First-principles data

We ran LDA on Sr2TiMnO6 in Fm-3m and found that its cell parameter a is 7.592 Å, its volumetric mass density is 5.678 g/cc, its average nearest-neighbour interatomic distance is 2.036 Å, its distance from titanium to the closest atom in its first coordination shell is 1.929 Å and its d_max from Ti to its first coordination shell is 1.929 Å. When LaY3O6 in R3 is calculated with PBEsol, the cell parameter a is 5.858 Å, the lattice parameter c is 15.02 Å, the volumetric mass density is 5.599 g/cc, the average nearest-neighbour interatomic distance is 2.238 Å, the distance from oxygen to the closest atom in its first coordination shell is 2.218 Å and the d_max from O to its first coordination shell is 2.538 Å. We ran r²SCAN on La3Si2 (lanthanum silicide) in P4/mbm, no. 127 and found that its cell parameter a is 7.937 Å, its lattice parameter c is 4.483 Å, its volumetric mass density is 5.562 g/cc, its average nearest-neighbour interatomic distance is 2.909 Å, its distance from silicon to the closest atom in its first coordination shell is 2.429 Å and its d_max from Si to its first coordination shell is 2.429 Å. In the lab, it shows a = 7.87, c = 4.5 Å and a density of 5.633 g/cm³ (X-ray). When Ta2Se5 (tantalum selenide) in Cmmm, no. 65 is calculated with PBE, the cell parameter a is 5.166 Å, the unit-cell parameter b is 15.57 Å, the lattice parameter c is 5.006 Å, the volumetric mass density is 6.240 g/cc, the average nearest-neighbour interatomic distance is 2.517 Å and the distance from tantalum to the closest atom in its first coordination shell is 2.479 Å. When Ba2MnReSb4 (barium manganese rhenium antimonide) in I-4m2, no. 119 is calculated with PBE, the cell parameter a is 4.338 Å, the lattice parameter c is 24.99 Å, the volumetric mass density is 7.083 g/cc, the average nearest-neighbour interatomic distance is 3.002 Å, the distance from rhenium to the closest atom in its first coordination shell is 2.691 Å and the d_max from Re to its first coordination shell is 2.691 Å. When TaNbAs2P2 in Cm, no. 8 is calculated with PBEsol, the cell parameter a is 9.096 Å, the unit-cell parameter b is 3.306 Å, the lattice parameter c is 13.39 Å, the volumetric mass density is 8.069 g/cc, the average nearest-neighbour interatomic distance is 2.510 Å and the conventional unit cell angle β is 96.91 °. When PtPdSi2 (platinum palladium silicide) in Pmc2_1, no. 26 is calculated with PBE, the cell parameter a is 3.571 Å, the unit-cell parameter b is 6.067 Å, the lattice parameter c is 5.619 Å, the volumetric mass density is 9.757 g/cc and the average nearest-neighbour interatomic distance is 2.445 Å. When a sheet of AlVTe4 is calculated with PBEsol, the cell parameter a is 3.312 Å, the unit-cell parameter b is 6.966 Å, the average nearest-neighbour interatomic distance is 2.712 Å and the out-of-plane distance between the outermost atoms is 3.511 Å. When CaZn2Sb2 (calcium zinc antimonide) in P-3m1, no. 164 is calculated with r²SCAN, the cell parameter a is 4.444 Å, the lattice parameter c is 7.469 Å, the volumetric mass density is 5.386 g/cc, the average nearest-neighbour interatomic distance is 2.794 Å, the distance from antimony to the closest atom in its first coordination shell is 2.689 Å and the d_max from Sb to its first coordination shell is 2.794 Å. As measured, it has a = 4.441 Å. When Sc4In3N7 in R-3m (+1% biaxial strain in the (0001) plane) is calculated with PBE, the cell parameter a is 3.292 Å, the lattice parameter c is 55.03 Å, the volumetric mass density is 6.003 g/cc, the average nearest-neighbour interatomic distance is 2.292 Å, the distance from indium to the closest atom in its first coordination shell is 2.341 Å and the d_max from In to its first coordination shell is 2.347 Å. We ran PBEsol on Ba2ZrNbO6 (barium zirconium niobium oxide) in P4/mmm, no. 123 and found that its cell parameter a is 4.125 Å, its lattice parameter c is 8.266 Å, its volumetric mass density is 6.550 g/cc, its average nearest-neighbour interatomic distance is 2.218 Å, its distance from zirconium to the closest atom in its first coordination shell is 2.062 Å and its d_max from Zr to its first coordination shell is 2.116 Å. We ran rev-vdW-DF2 on ordered Si3.5Ge1.5C2 in R3m, no. 160 (at 1 GPa) and found that its cell parameter a is 3.041 Å, its lattice parameter c is 74.26 Å, its volumetric mass density is 3.875 g/cc, its average nearest-neighbour interatomic distance is 2.086 Å, its distance from silicon to the closest atom in its first coordination shell is 1.843 Å and its d_max from Si to its first coordination shell is 2.735 Å. When PdAuSn4Sb4 (palladium gold tin antimonide) in C222, no. 21 is calculated with PBEsol, the cell parameter a is 6.433 Å, the unit-cell parameter b is 11.79 Å, the lattice parameter c is 6.518 Å, the volumetric mass density is 8.502 g/cc, the average nearest-neighbour interatomic distance is 2.818 Å and the distance from gold to the closest atom in its first coordination shell is 2.902 Å. We ran r²SCAN on YAlGa2N4 (yttrium aluminum gallium nitride) in I-4, no. 82 (+1.6% uniaxial strain along [001]) and found that its cell parameter a is 4.663 Å, its lattice parameter c is 9.318 Å, its volumetric mass density is 5.104 g/cc, its average nearest-neighbour interatomic distance is 1.971 Å, its distance from nitrogen to the closest atom in its first coordination shell is 1.917 Å and its d_max from N to its first coordination shell is 2.217 Å. We ran PBE on Rh4V3Ge6 (rhodium vanadium germanide) in I4/mmm, no. 139 and found that its cell parameter a is 3.868 Å and its lattice parameter c is 27.09 Å. When PtCuAl4 intermetallic in I422, no. 97 is calculated with PBE, the cell parameter a is 6.123 Å, the lattice parameter c is 5.012 Å, the volumetric mass density is 6.479 g/cc and the average nearest-neighbour interatomic distance is 2.589 Å. When CdHgSeTe in R3m, no. 160 (at 2 GPa) is calculated with PBE, the cell parameter a is 4.481 Å, the lattice parameter c is 21.91 Å, the volumetric mass density is 6.795 g/cc, the average nearest-neighbour interatomic distance is 2.707 Å, the distance from selenium to the closest atom in its first coordination shell is 2.671 Å and the d_max from Se to its first coordination shell is 2.693 Å. When NiAu2InSn in P3m1 is calculated with PBE, the cell parameter a is 4.496 Å, the lattice parameter c is 5.891 Å, the volumetric mass density is 11.05 g/cc, the average nearest-neighbour interatomic distance is 2.748 Å, the distance from gold to the closest atom in its first coordination shell is 2.738 Å and the d_max from Au to its first coordination shell is 3.295 Å. When Ta3Mo2VC6 (tantalum molybdenum vanadium carbide) in Pm, no. 6 (-3% biaxial strain in the (100) plane) is calculated with PBE, the cell parameter a is 5.556 Å, the unit-cell parameter b is 3.014 Å, the lattice parameter c is 7.359 Å, the volumetric mass density is 11.56 g/cc, the average nearest-neighbour interatomic distance is 2.121 Å and the distance from carbon to the closest atom in its first coordination shell is 2.044 Å. When ScIn3O6 (scandium indium oxide) in R3, no. 146 (-0.8% biaxial strain in the (0001) plane) is calculated with PBE, the cell parameter a is 5.465 Å, the lattice parameter c is 14.79 Å, the volumetric mass density is 6.322 g/cc, the average nearest-neighbour interatomic distance is 2.114 Å, the distance from scandium to the closest atom in its first coordination shell is 2.077 Å and the d_max from Sc to its first coordination shell is 2.203 Å. When Sr11Gd3In3As12 (strontium gadolinium indium arsenide) in R3, no. 146 is calculated with PBE+U, the cell parameter a is 13.12 Å and the lattice parameter c is 16.86 Å. When MgZnO2 in C2/m is calculated with PBEsol, the cell parameter a is 9.951 Å, the unit-cell parameter b is 3.002 Å, the lattice parameter c is 5.183 Å, the volumetric mass density is 5.301 g/cc and the average nearest-neighbour interatomic distance is 2.108 Å. When spinel CdGa2O4 in Fd-3m is calculated with PBE, the cell parameter a is 8.737 Å, the volumetric mass density is 6.291 g/cc and the average nearest-neighbour interatomic distance is 2.057 Å. When it is measured, a = 8.57 Å (spinel) and the density is 6.62 g/cm³ (spinel, X-ray density). When Cu2NiPbS4 (copper nickel lead sulfide) in I-4, no. 82 (+1.6% uniaxial strain along [001]) is calculated with PBEsol, the cell parameter a is 5.383 Å, the volumetric mass density is 5.654 g/cc, the average nearest-neighbour interatomic distance is 2.252 Å, the distance from sulfur to the closest atom in its first coordination shell is 2.172 Å and the d_max from S to its first coordination shell is 2.267 Å. We ran r²SCAN on ZrTa2C3 (zirconium tantalum carbide) in P2_1/m, no. 11 (+0.5% uniaxial strain along [001]) and found that its cell parameter a is 5.560 Å, its unit-cell parameter b is 3.201 Å, its lattice parameter c is 7.889 Å, its volumetric mass density is 11.57 g/cc, its average nearest-neighbour interatomic distance is 2.246 Å and its distance from tantalum to the closest atom in its first coordination shell is 2.229 Å. When SnGeSc4Te8 in C222, no. 21 (+2% biaxial strain in the (001) plane) is calculated with PBE, the cell parameter a is 8.614 Å, the unit-cell parameter b is 12.11 Å, the lattice parameter c is 8.331 Å, the volumetric mass density is 5.321 g/cc, the average nearest-neighbour interatomic distance is 2.930 Å and the distance from germanium to the closest atom in its first coordination shell is 2.917 Å. We ran PBEsol on Mg5ZnO6 in P4/mmm and found that its cell parameter a is 2.986 Å, its lattice parameter c is 12.66 Å, its volumetric mass density is 4.162 g/cc and its average nearest-neighbour interatomic distance is 2.102 Å. We ran PBE on rock-salt tantalum carbide (-2% uniaxial strain along [111]) and found that its cell parameter a is 4.465 Å, its volumetric mass density is 14.40 g/cc, its average nearest-neighbour interatomic distance is 2.233 Å, its distance from tantalum to the closest atom in its first coordination shell is 2.233 Å, its d_max from Ta to its first coordination shell is 2.233 Å and its mean strain normal to the load axis is 0.581 %. Experiment gives unstrained TaC (Fm-3m) a = 4.45 Å. Experiment gives unstrained TaC (fcc, Fm-3m) a density of 14.48 g/cm³. We ran PBE on Pd4Ni3Ga7 intermetallic in R3, no. 146 and found that its cell parameter a is 11.42 Å and its lattice parameter c is 5.259 Å. When Sc4GeAlC2 in P-6m2, no. 187 (-3% uniaxial strain along [0001]) is calculated with PBE, the cell parameter a is 3.321 Å, the lattice parameter c is 14.12 Å, the volumetric mass density is 3.737 g/cc, the average nearest-neighbour interatomic distance is 2.454 Å, the distance from scandium to the closest atom in its first coordination shell is 2.269 Å and the d_max from Sc to its first coordination shell is 2.272 Å. We ran PBE+U on Gd2Fe14Zn3C2 (gadolinium iron zinc carbide) in C2/m, no. 12 and found that its cell parameter a is 9.732 Å, its unit-cell parameter b is 8.648 Å, its lattice parameter c is 6.497 Å and its conventional unit cell angle β is 98.70 °. When CoAuNi2Si4 (cobalt gold nickel silicide) in Pm, no. 6 (-3% biaxial strain in the (001) plane) is calculated with PBEsol, the cell parameter a is 5.080 Å, the unit-cell parameter b is 3.335 Å, the lattice parameter c is 5.884 Å, the volumetric mass density is 8.091 g/cc, the average nearest-neighbour interatomic distance is 2.280 Å and the distance from gold to the closest atom in its first coordination shell is 2.382 Å.